crystal & symmetry & theory & result & measured \\
\hline
Ag2HgSI2 & Cmc21 & r2SCAN+D4 & minimum splitting between the top two valence bands near the VBM 0.04 eV; hole effective mass in the lightest direction 1.35 m_e; m$_h$* along the heaviest direction 2.34 m_e; separation ΔE between the top valence band and the next lower band at the hole band edge 0.12 eV & - \\
GaGe2Te & P-3m1 & r2SCAN+D4 & minimum splitting between the top two valence bands near the VBM 0.34 eV; hole effective mass in the lightest direction 0.09 m_e; m$_h$* along the heaviest direction 0.81 m_e; separation ΔE between the top valence band and the next lower band at the hole band edge 0.44 eV; mean effective mass m* of the heavier charge carrier 0.23 m_e; electron–hole directional contrast 12.0 & - \\
Ni2GeO4 & Fd-3m & r2SCAN+U & minimum splitting between the top two valence bands near the VBM 0.03 eV; hole effective mass in the lightest direction 2.88 m_e; m$_h$* along the heaviest direction 2.88 m_e; separation ΔE between the top valence band and the next lower band at the hole band edge 0.09 eV; magnitude of the exchange splitting of the conduction band edge 0.00 eV; absolute VBM offset between spin channels 0.00 eV & - \\
Li$_3$MnBr$_5$ & P1 & r2SCAN+U & minimum splitting between the top two valence bands near the VBM 0.00 eV; hole effective mass in the lightest direction 1.45 m_e; m$_h$* along the heaviest direction 6.79 m_e; separation ΔE between the top valence band and the next lower band at the hole band edge 0.03 eV & - \\
AgI & P6$_3$/mmc & r2SCAN+D4 & minimum splitting between the top two valence bands near the VBM 0.00 eV; hole effective mass in the lightest direction 0.65 m_e; m$_h$* along the heaviest direction 12.31 m_e; separation ΔE between the top valence band and the next lower band at the hole band edge 0.00 eV & - \\
AgCuI$_2$ & P-4m2 & r2SCAN+D4 & minimum splitting between the top two valence bands near the VBM 0.00 eV; hole effective mass in the lightest direction 0.88 m_e; m$_h$* along the heaviest direction 0.97 m_e; separation ΔE between the top valence band and the next lower band at the hole band edge 0.00 eV; largest effective mass of either carrier type along any direction 0.97 m_e; heavier of the conduction- and valence-band DOS masses 1.84 m_e & - \\
Cs$_2$MnBr$_6$ & Fm-3m & r2SCAN+U+rVV10 & minimum splitting between the top two valence bands near the VBM 0.00 eV; hole effective mass in the lightest direction 1.65 m_e; m$_h$* along the heaviest direction 1.65 m_e; separation ΔE between the top valence band and the next lower band at the hole band edge 0.00 eV & - \\
ordered WSe$_{1.5}$S$_{0.5}$ & P-6m2 & r2SCAN+D4 & minimum splitting between the top two valence bands near the VBM 0.64 eV; hole effective mass in the lightest direction 0.49 m_e; separation ΔE between the top valence band and the next lower band at the hole band edge 0.64 eV; avg. intralayer hole eff. mass 0.49 m_e & - \\
3R-WS$_2$ & R3m & r2SCAN+D4 & minimum splitting between the top two valence bands near the VBM 2.29 eV; hole effective mass in the lightest direction 0.66 m_e; m$_h$* along the heaviest direction 0.74 m_e; separation ΔE between the top valence band and the next lower band at the hole band edge 2.43 eV; mean in-plane effective mass of electrons m$_e$* 0.56 m_e & WS2 (single layer, P63/mmc): hole mass = 0.4 m_e (monolayer, film, 110 K, ARPES) \\
Ac$_2$CoFeO$_6$ & C2/m & r2SCAN+U & minimum splitting between the top two valence bands near the VBM 0.00 eV; hole effective mass in the lightest direction 0.81 m_e; m$_h$* along the heaviest direction 0.93 m_e; separation ΔE between the top valence band and the next lower band at the hole band edge 0.01 eV & - \\
Cs$_2$MnVI$_6$ & Fm-3m & r2SCAN+U & minimum splitting between the top two valence bands near the VBM 0.00 eV; hole effective mass in the lightest direction 3.40 m_e; m$_h$* along the heaviest direction 3.40 m_e; separation ΔE between the top valence band and the next lower band at the hole band edge 0.00 eV & - \\
Cr2O3 & R-3c & r2SCAN+U & minimum splitting between the top two valence bands near the VBM 0.00 eV; hole effective mass in the lightest direction 5.20 m_e; m$_h$* along the heaviest direction 5.43 m_e; separation ΔE between the top valence band and the next lower band at the hole band edge 0.26 eV; magnitude of the exchange splitting of the conduction band edge 0.00 eV; absolute VBM offset between spin channels 0.00 eV & - \\
BiCl$_3$ & Pnma & r2SCAN+D4 & minimum splitting between the top two valence bands near the VBM 0.00 eV; hole effective mass in the lightest direction 1.91 m_e; m$_h$* along the heaviest direction 4.29 m_e; separation ΔE between the top valence band and the next lower band at the hole band edge 0.05 eV; mean effective mass m* of the heavier charge carrier 2.40 m_e; electron–hole mass asymmetry (larger mean mass divided by smaller) 3.23 & - \\
3R-Lu$_2$CCl$_2$ & - & r2SCAN+D4 & minimum splitting between the top two valence bands near the VBM 0.00 eV; hole effective mass in the lightest direction 1.66 m_e; separation ΔE between the top valence band and the next lower band at the hole band edge 0.00 eV; mean in-plane effective mass of electrons m$_e$* 0.35 m_e & - \\
SrNiO$_2$ & Fd-3m & r2SCAN+U & minimum splitting between the top two valence bands near the VBM 0.03 eV; hole effective mass in the lightest direction 1.82 m_e; m$_h$* along the heaviest direction 1.82 m_e; separation ΔE between the top valence band and the next lower band at the hole band edge 0.08 eV; magnitude of the exchange splitting of the conduction band edge 0.08 eV; absolute VBM offset between spin channels 0.52 eV & - \\
SiAsCl & Pnnm & r2SCAN+D4 & minimum splitting between the top two valence bands near the VBM 0.00 eV; hole effective mass in the lightest direction 0.16 m_e; m$_h$* along the heaviest direction 16.39 m_e; separation ΔE between the top valence band and the next lower band at the hole band edge 0.04 eV; avg. intralayer hole eff. mass 0.28 m_e & - \\
AgH$_2$F$_3$ & Immm & r2SCAN+D4 & minimum splitting between the top two valence bands near the VBM 0.49 eV; hole effective mass in the lightest direction 0.91 m_e; separation ΔE between the top valence band and the next lower band at the hole band edge 0.80 eV; avg. intralayer hole eff. mass 1.57 m_e & - \\
Ga$_4$P$_3$HS & Pmn2$_1$ & r2SCAN+D4 & minimum splitting between the top two valence bands near the VBM 0.23 eV; hole effective mass in the lightest direction 0.14 m_e; separation ΔE between the top valence band and the next lower band at the hole band edge 0.28 eV; avg. intralayer hole eff. mass 0.22 m_e; magnitude of the exchange splitting of the conduction band edge 0.00 eV; absolute VBM offset between spin channels 0.00 eV & - \\
GaTeI & Pnma & r2SCAN+D4 & minimum splitting between the top two valence bands near the VBM 0.00 eV; hole effective mass in the lightest direction 0.37 m_e; m$_h$* along the heaviest direction 47.35 m_e; separation ΔE between the top valence band and the next lower band at the hole band edge 0.03 eV; mean in-plane effective mass of electrons m$_e$* 0.31 m_e & - \\
BiI$_3$ & Cmcm & r2SCAN+D4 & minimum splitting between the top two valence bands near the VBM 0.01 eV; hole effective mass in the lightest direction 0.86 m_e; m$_h$* along the heaviest direction 2.44 m_e; separation ΔE between the top valence band and the next lower band at the hole band edge 0.20 eV & - \\
Cd$_6$Se$_5$Br$_2$ & I-4m2 & r2SCAN+D4 & minimum splitting between the top two valence bands near the VBM 0.00 eV; hole effective mass in the lightest direction 0.70 m_e; m$_h$* along the heaviest direction 14.28 m_e; separation ΔE between the top valence band and the next lower band at the hole band edge 0.00 eV; mean in-plane effective mass of electrons m$_e$* 0.15 m_e & - \\
HfGeTe4 & Cmc21 & r2SCAN+D4 & minimum splitting between the top two valence bands near the VBM 0.19 eV; hole effective mass in the lightest direction 0.30 m_e; m$_h$* along the heaviest direction 0.90 m_e; separation ΔE between the top valence band and the next lower band at the hole band edge 0.29 eV; in-plane hole effective mass anisotropy (max/min) 3.0; lightest in-plane hole effective mass 0.30 m_e & - \\
AgMnIO$_6$ & P312 & r2SCAN+U & minimum splitting between the top two valence bands near the VBM 0.36 eV; hole effective mass in the lightest direction 0.92 m_e; m$_h$* along the heaviest direction 1.92 m_e; separation ΔE between the top valence band and the next lower band at the hole band edge 0.68 eV & - \\
KMnCl3 & Pm-3m & r2SCAN+U+rVV10 & minimum splitting between the top two valence bands near the VBM 0.00 eV; hole effective mass in the lightest direction 2.50 m_e; m$_h$* along the heaviest direction 2.50 m_e; separation ΔE between the top valence band and the next lower band at the hole band edge 0.00 eV & - \\